Computed values

Compound; Space group; Case; experimental value; Functional; Remark; Result
Na3Cl2Br; P-6m2; +1.5% (0001) biaxial strain; -; GGA-PBEsol; -; static dielectric constant 7
terbium nitride; Fm-3m; uniaxially strained by +1.6% along [111]; unstrained TbN (rock salt, Fm-3m): ordered moment = 7 μB (for Tb); revTPSS; -; "mean Fermi velocity 1.394 10⁵ m/s; largest spin moment on one atom 5.796 μB"
TaIrCoAl; P4mm; -; -; GGA-PBEsol; without LO-TO splitting; highest zone-center phonon frequency 352 cm-1
CuSn3O4; P4mm; -; -; LDA; -; density of states within about 0.2 eV of the Fermi level 0.218 states/eV per atom
manganese selenide; P63/mmc; -; MnSe (P63mc): volume = 24.70 Å³/atom (diffraction); MACE-MPA-0 (machine-learned potential); -; volume 20 Å³/atom
IrPtCu6; P-6m2; -; -; MACE-MPA-0 (machine-learned potential); -; volume 13 Å³/atom
BiAlO3; R3m; -3% (0001) biaxial strain; -; HSE06@PBE; -; computed smallest direct gap 3.951 eV
Sn4SeTe7; P3m1; -; -; rev-vdW-DF2; -; density of states within about 0.4 eV of the Fermi level 0.555 states/eV per atom
AgFeZr2F11; C2/m; -; -; PBE+U; -; computed gap between filled and empty bands at the mesh's k-points, which can be wider than the band gap (0 if under 0.1 eV) 3.44 eV
MnFePdNi5; P4/mmm; -0.75% (001) biaxial strain; -; GGA-PBEsol; -; volume 11 Å³/atom
LaLuSi2O7; C2; +4.5% shear strain between [100] and [010]; -; PBE0@PBE; -; computed band gap 7.5 eV
HfZr2VN4; P4mm; +2% (001) biaxial strain; -; GGA-PBE; -; net magnetic moment 0.2 μB/atom
ordered In0.5Ga0.5As; P3m1; lattice fixed to that of InGaP2; -; PET-MAD-S 1.6+D3(BJ) (machine-learned potential); without LO-TO splitting; highest zone-center phonon frequency 291 cm-1
wurtzite GaP; P63mc; +2.4% uniaxial strain along [11-20], other dimensions held; GaP (P63mc): band gap = 2.19 eV (nanostructure, film, 10 K, photoluminescence excitation); GW (G0W0@PBEsol); -; computed band gap 1.7 eV
HfSn3S7Se; Pm; +2% uniaxial deformation along [100], cell otherwise fixed; -; PBE+D3(BJ); -; "mean distance to the nearest neighbour 2.573 Å; shortest distance from S to its first shell of neighbours 2.499 Å; longest distance from S to its first shell of neighbours 2.735 Å"
SnZrSe2Te2; -; sheet; -; GGA-PBE; -; "lattice constant a 3.856 Å; lattice constant b 7.002 Å; mean distance to the nearest neighbour 2.790 Å; height between the outermost atoms 3.751 Å; shortest distance from Te to its first shell of neighbours 2.916 Å; longest distance from Te to its first shell of neighbours 3.027 Å"
MnFeTi4O8; F-43m; +2% (001) biaxial strain; -; GGA-PBEsol; -; "density of states within about 0.4 eV of the Fermi level 0.630 states/eV per atom; spin polarisation near the Fermi level -42.49 %; largest spin moment on one atom 4.184 μB; energy relative to the unstrained cell 4.513 meV/atom; mean in-plane stress, positive in tension 3.597 GPa"
ScCu2InO4; P-3m1; -; -; r²SCAN+D3(BJ); -; formation energy -2.0 eV/atom
indium monotelluride; P63/mmc; -; InTe (P63/mmc): band gap = 1.8 eV (film, 2 layers, scanning tunnelling spectroscopy); GW (G0W0@PBE); doubtful: the step to a band edge, which was taken from another method's bands, may not hold here; computed smallest direct gap 0.845 eV
Si2GeC; P3m1; -; -; GGA-PBE; -; computed band gap 0.0 eV
In6P5As; C222; -2.4% (001) biaxial strain; -; LDA; -; computed band gap 0.2 eV
Re2CoB2; P4/mbm; -; -; GGA-PBEsol; -; volume 10 Å³/atom
breithauptite (NiSb); P63/mmc; -1% biaxial strain in the (0001) plane; -; GGA-PBEsol; without LO-TO splitting; highest zone-center phonon frequency 257 cm-1
Mg2Cd2SeTe3; R3m; -; -; PET-MAD-S 1.6 (machine-learned potential); -; "shear modulus (Hill average) 13.13 GPa; Young's modulus (Hill average) 35.36 GPa; elastic constant C11 59.45 GPa; elastic constant C12 28.94 GPa; elastic constant C13 26.14 GPa; elastic constant C33 65.02 GPa"